Ti₇CoCu₈ in No. 25 by MACE-MPA-0 (machine-learned potential) → Hill-averaged shear modulus G_H 49.22 GPa, Hill Young's modulus E_H 131.9 GPa, Poisson's ratio (Voigt–Reuss–Hill average) 0.340, isotropic aggregate V_P 5.515 km/s, transverse elastic wave velocity in the polycrystal 2.719 km/s, Debye temperature from elastic constants 376.5 K
In₂BiS₄ in No. 74 by PET-MAD-S 1.6 (machine-learned potential) (remark: doubtful: it relaxed to a cell whose proportions differ from the given one's by over 8%) → Hill-averaged shear modulus G_H 8.94 GPa, Hill Young's modulus E_H 25.15 GPa, Poisson's ratio (Voigt–Reuss–Hill average) 0.406, isotropic aggregate V_P 3.299 km/s, transverse elastic wave velocity in the polycrystal 1.312 km/s, Debye temperature from elastic constants 149.6 K
Sc₄Po₃Te in No. 221 by PET-MAD-S 1.6 (machine-learned potential) → Hill-averaged shear modulus G_H 23.00 GPa, Hill Young's modulus E_H 60.96 GPa, second-order elastic constant C11 139.8 GPa, second-order elastic constant C12 17.31 GPa, second-order elastic constant C44 10.24 GPa, Poisson's ratio (Voigt–Reuss–Hill average) 0.325
Sr₂ZnSb₂ in No. 36 by MACE-MPA-0 (machine-learned potential) → Hill-averaged shear modulus G_H 15.56 GPa, Hill Young's modulus E_H 39.55 GPa, Poisson's ratio (Voigt–Reuss–Hill average) 0.271, isotropic aggregate V_P 3.168 km/s, transverse elastic wave velocity in the polycrystal 1.776 km/s, Debye temperature from elastic constants 184.2 K; vs experiment: Sr2ZnSb2 (P63/mmc): longitudinal speed of sound = 3.767 km/s (polycrystal, 295 K, ultrasonic pulse), transverse speed of sound = 2.174 km/s (polycrystal, 295 K, ultrasonic pulse), Debye temperature = 227 K (polycrystal, from elastic constants, from room-temperature ultrasonic sound velocities)
SrZnBiSb in I4/mmm by DFT (PBEsol) → Hill-averaged shear modulus G_H 21.89 GPa, Hill Young's modulus E_H 55.53 GPa, second-order elastic constant C11 77.18 GPa, second-order elastic constant C12 44.18 GPa, second-order elastic constant C13 24.52 GPa, second-order elastic constant C33 44.07 GPa
Mg₃WCu₁₂ in No. 123 by SevenNet-l3i5 (machine-learned potential) → Hill-averaged shear modulus G_H 36.56 GPa, Hill Young's modulus E_H 100.2 GPa, second-order elastic constant C11 155.8 GPa, second-order elastic constant C12 117.5 GPa, second-order elastic constant C13 115.7 GPa, second-order elastic constant C33 147.1 GPa
YCu2Al3 in P6/mmm by PET-OMat-S (machine-learned potential) → Hill-averaged shear modulus G_H 63.88 GPa, Hill Young's modulus E_H 156.3 GPa, second-order elastic constant C11 161.9 GPa, second-order elastic constant C12 45.36 GPa, second-order elastic constant C13 61.92 GPa, second-order elastic constant C33 192.0 GPa
MnRhAu in No. 129 by MACE-MPA-0 (machine-learned potential) → Hill-averaged shear modulus G_H 44.33 GPa, Hill Young's modulus E_H 120.0 GPa, second-order elastic constant C11 194.8 GPa, second-order elastic constant C12 84.95 GPa, second-order elastic constant C13 125.2 GPa, second-order elastic constant C33 167.9 GPa
Ta₂ZnC in No. 166, keeping the Mo₂ZnC lattice by PET-OMAD-S (machine-learned potential) → Hill-averaged shear modulus G_H 119.7 GPa, Hill Young's modulus E_H 308.6 GPa, second-order elastic constant C11 438.9 GPa, second-order elastic constant C12 140.4 GPa, second-order elastic constant C13 171.5 GPa, second-order elastic constant C33 351.9 GPa
Cs3TeO3F3 in R3 by SevenNet-l3i5 (machine-learned potential) → Hill-averaged shear modulus G_H 9.83 GPa, Hill Young's modulus E_H 26.41 GPa, second-order elastic constant C11 40.35 GPa, second-order elastic constant C12 20.52 GPa, second-order elastic constant C13 24.14 GPa, second-order elastic constant C33 33.77 GPa
Co₅Pt₄Ni in No. 156 by MACE-MPA-0 (machine-learned potential) → Hill-averaged shear modulus G_H 71.67 GPa, Hill Young's modulus E_H 193.8 GPa, second-order elastic constant C11 380.1 GPa, second-order elastic constant C12 174.6 GPa, second-order elastic constant C13 135.9 GPa, second-order elastic constant C33 327.4 GPa
C40 tantalum disilicide in No. 181 by PET-OMat-S (machine-learned potential) → Hill-averaged shear modulus G_H 128.6 GPa, Hill Young's modulus E_H 311.6 GPa, second-order elastic constant C11 337.1 GPa, second-order elastic constant C12 69.30 GPa, second-order elastic constant C13 102.8 GPa, second-order elastic constant C33 411.1 GPa; vs experiment: shear modulus = 151 GPa (295 K, resonant ultrasound spectroscopy), Young's modulus = 337 GPa (293 K), C11 = 375.3 GPa (resonant ultrasound spectroscopy), C12 = 78.4 GPa (resonant ultrasound spectroscopy), C13 = 90.1 GPa (resonant ultrasound spectroscopy), C33 = 467.7 GPa (resonant ultrasound spectroscopy)
LuCo in No. 63 by MACE-MPA-0 (machine-learned potential) → Hill-averaged shear modulus G_H 30.26 GPa, Hill Young's modulus E_H 80.54 GPa, Poisson's ratio (Voigt–Reuss–Hill average) 0.331, isotropic aggregate V_P 3.406 km/s, transverse elastic wave velocity in the polycrystal 1.712 km/s, Debye temperature from elastic constants 214.9 K
Sc₅PtAg₄ in No. 123 by r2SCAN meta-GGA → Hill-averaged shear modulus G_H 39.21 GPa, Hill Young's modulus E_H 103.8 GPa, second-order elastic constant C11 140.9 GPa, second-order elastic constant C12 77.38 GPa, second-order elastic constant C13 77.98 GPa, second-order elastic constant C33 132.5 GPa
Ti₆W₅Ru in No. 71 by PET-OMat-S (machine-learned potential) → Hill-averaged shear modulus G_H 32.89 GPa, Hill Young's modulus E_H 93.09 GPa, Poisson's ratio (Voigt–Reuss–Hill average) 0.415, isotropic aggregate V_P 4.455 km/s, transverse elastic wave velocity in the polycrystal 1.695 km/s, Debye temperature from elastic constants 228.1 K
ZrNi₆Ge₆ in No. 191 by MACE-MPA-0 (machine-learned potential) → Hill-averaged shear modulus G_H 69.58 GPa, Hill Young's modulus E_H 180.6 GPa, second-order elastic constant C11 234.8 GPa, second-order elastic constant C12 101.3 GPa, second-order elastic constant C13 86.67 GPa, second-order elastic constant C33 333.0 GPa
Zn₇STe₆ in No. 119 by Stillinger-Weber (force field) → Hill-averaged shear modulus G_H 23.00 GPa, Hill Young's modulus E_H 61.19 GPa, second-order elastic constant C11 94.42 GPa, second-order elastic constant C12 40.58 GPa, second-order elastic constant C13 47.24 GPa, second-order elastic constant C33 80.99 GPa
Cu6CoNi in P-6m2 by PET-OMat-S (machine-learned potential) → Hill-averaged shear modulus G_H 57.94 GPa, Hill Young's modulus E_H 154.7 GPa, second-order elastic constant C11 249.8 GPa, second-order elastic constant C12 133.5 GPa, second-order elastic constant C13 90.67 GPa, second-order elastic constant C33 275.7 GPa
TaW₅Mo₄ in No. 123 by PET-OMAD-S (machine-learned potential) → Hill-averaged shear modulus G_H 103.2 GPa, Hill Young's modulus E_H 274.5 GPa, second-order elastic constant C11 424.9 GPa, second-order elastic constant C12 193.8 GPa, second-order elastic constant C13 192.4 GPa, second-order elastic constant C33 419.5 GPa
antiperovskite Ba₃SnO by r2SCAN meta-GGA → Hill-averaged shear modulus G_H 27.41 GPa, Hill Young's modulus E_H 67.17 GPa, second-order elastic constant C11 75.30 GPa, second-order elastic constant C12 23.42 GPa, second-order elastic constant C44 28.44 GPa, Poisson's ratio (Voigt–Reuss–Hill average) 0.225
MgCr₂Pd₉ in No. 139 by PET-OMat-S (machine-learned potential) (remark: not the ground state) → Hill-averaged shear modulus G_H 53.25 GPa, Hill Young's modulus E_H 136.9 GPa, second-order elastic constant C11 182.4 GPa, second-order elastic constant C12 31.11 GPa, second-order elastic constant C13 94.38 GPa, second-order elastic constant C33 167.0 GPa
Sc₂CoGa in No. 123 by MACE-MPA-0 (machine-learned potential) → Hill-averaged shear modulus G_H 47.03 GPa, Hill Young's modulus E_H 119.7 GPa, second-order elastic constant C11 140.2 GPa, second-order elastic constant C12 60.28 GPa, second-order elastic constant C13 67.61 GPa, second-order elastic constant C33 118.8 GPa
CV2 in P-3m1 by SevenNet-0 (machine-learned potential) → Hill-averaged shear modulus G_H 76.03 GPa, Hill Young's modulus E_H 203.8 GPa, second-order elastic constant C11 315.9 GPa, second-order elastic constant C12 133.7 GPa, second-order elastic constant C13 172.2 GPa, second-order elastic constant C33 328.4 GPa
Fe₃Se₃S in No. 166 by SevenNet-0 (machine-learned potential) → Hill-averaged shear modulus G_H 27.23 GPa, Hill Young's modulus E_H 65.62 GPa, second-order elastic constant C11 80.57 GPa, second-order elastic constant C12 23.85 GPa, second-order elastic constant C13 19.71 GPa, second-order elastic constant C33 53.26 GPa
CdBe₂HgSe₄ in No. 121 by PET-OMat-S (machine-learned potential) → Hill-averaged shear modulus G_H 25.92 GPa, Hill Young's modulus E_H 67.29 GPa, second-order elastic constant C11 74.95 GPa, second-order elastic constant C12 40.58 GPa, second-order elastic constant C13 45.47 GPa, second-order elastic constant C33 90.18 GPa
HfZr₂TiN₄ in No. 5 by MACE-MPA-0 (machine-learned potential) → Hill-averaged shear modulus G_H 132.4 GPa, Hill Young's modulus E_H 340.0 GPa, highest Gamma-point phonon wavenumber of the calculated cell 544.2 cm^-1, relative energy E_rel (reference: Pmmm ordering) -9.545 meV atom⁻¹, Poisson's ratio (Voigt–Reuss–Hill average) 0.284, isotropic aggregate V_P 7.245 km/s
CrFeNi₆ in No. 123 by PET-OMat-S (machine-learned potential) → Hill-averaged shear modulus G_H 94.73 GPa, Hill Young's modulus E_H 238.5 GPa, second-order elastic constant C11 241.7 GPa, second-order elastic constant C12 126.8 GPa, second-order elastic constant C13 126.0 GPa, second-order elastic constant C33 244.1 GPa
VZrCN in No. 160 by PET-OMAD-S (machine-learned potential) → Hill-averaged shear modulus G_H 155.5 GPa, Hill Young's modulus E_H 387.2 GPa, second-order elastic constant C11 446.2 GPa, second-order elastic constant C12 149.8 GPa, second-order elastic constant C13 162.7 GPa, second-order elastic constant C33 432.8 GPa
TiCu₂Pt in No. 123 by PET-OMat-S (machine-learned potential) → Hill-averaged shear modulus G_H 33.70 GPa, Hill Young's modulus E_H 94.13 GPa, second-order elastic constant C11 189.7 GPa, second-order elastic constant C12 163.1 GPa, second-order elastic constant C13 122.8 GPa, second-order elastic constant C33 178.0 GPa
Ta₃MgN in No. 63 by MACE-MPA-0 (machine-learned potential) → Hill-averaged shear modulus G_H 35.12 GPa, Hill Young's modulus E_H 98.42 GPa, Poisson's ratio (Voigt–Reuss–Hill average) 0.401, isotropic aggregate V_P 4.154 km/s, transverse elastic wave velocity in the polycrystal 1.688 km/s, Debye temperature from elastic constants 227.4 K
BaAuP in No. 187 by PET-OMat-S (machine-learned potential) → Hill-averaged shear modulus G_H 30.72 GPa, Hill Young's modulus E_H 79.02 GPa, second-order elastic constant C11 120.6 GPa, second-order elastic constant C12 46.26 GPa, second-order elastic constant C13 38.41 GPa, second-order elastic constant C33 80.41 GPa
SrVO₃ in No. 11 by DFT (PBEsol) → Hill-averaged shear modulus G_H 39.62 GPa, Hill Young's modulus E_H 102.5 GPa, highest spin magnetic moment among all atomic sites 0.769 μB, Poisson's ratio (Voigt–Reuss–Hill average) 0.294, isotropic aggregate V_P 5.710 km/s, transverse elastic wave velocity in the polycrystal 3.086 km/s; vs experiment: SrVO3 (Pm-3m): shear modulus = 90 GPa, Young's modulus = 224 GPa